First-principles data

ordered Si₀.₆₂₅Ge₀.₃₇₅ (P4̄3m) | SevenNet-0 (machine-learned potential) | volume: 21.5 Å³/atom
SnHg4SeTe4 (R3m) | DFT-LDA | volume: 26.4 Å³/atom
cubic ZrO₂, pressurized to 1.5 GPa | DFT (PBE) | volume: 11.1 Å³/atom; vs experiment: ZrO2 (Fm-3m) at ambient pressure: volume 11.34 Å³/atom (diffraction)
LaCrGe3 (P63/mmc), -1% biaxial strain in the (0001) plane | CHGNet 0.3.0 (machine-learned potential) | volume: 19.1 Å³/atom; vs experiment: unstrained LaCrGe3 (P63/mmc): volume 19.20 Å³/atom (295 K, diffraction)
PdPtSi (P6̄2m) | DFT (PBEsol) | volume: 14.2 Å³/atom
Sr3HfZr2O9 (P4/mmm), +2% uniaxial strain along [001] | revTPSS | volume: 14.4 Å³/atom
ReSSe (P-3m1) | PBE+D3(BJ) | volume: 17.8 Å³/atom
CsGeI2Br (C2) | DFT (PBE) | volume: 40.7 Å³/atom
beta-quartz GeO2 (P6222) | rigid-ion Morse (force field) | volume: 17.1 Å³/atom; vs experiment: GeO2 (P42/mnm): volume 9.21 Å³/atom (diffraction)
SiGe₂Sb₄ (P2₁/m) | DFT (PBEsol) | volume: 31.9 Å³/atom
NbW2MoSe8 (Pmm2), +2% uniaxial strain along [001] | GFN1-xTB (tight binding) | volume: 18.9 Å³/atom
Mg₃SbH₃ (Pm3̄m) | DFT (PBEsol) | volume: 20.2 Å³/atom
GeSi3 (P3m1), at 1.5 GPa | PET-MAD-S 1.6 (machine-learned potential) | volume: 20.4 Å³/atom
As₄Sb₂STe₈ (C2/m) | rVV10 | volume: 30.2 Å³/atom
GeSb2Se4 (I-4m2) | DFT-LDA | volume: 25.0 Å³/atom
Ta2Fe3Ga (P63/mmc) | DFT (PBE) | volume: 13.6 Å³/atom